We ran r²SCAN on orthorhombic strontium hafnate (SrHfO3) (space group Cmcm) (-1.5% biaxial strain in the (010) plane) and found that its volume per atom is 13 Å³ per atom.
When V2O5 (Pmmn) is measured, the volume is 12.65 Å³/atom (diffraction). We ran r2SCAN+D3(BJ)-ATM on β-vanadium pentoxide (space group P2_1/m) and found that its volume per atom is 11 Å³ per atom.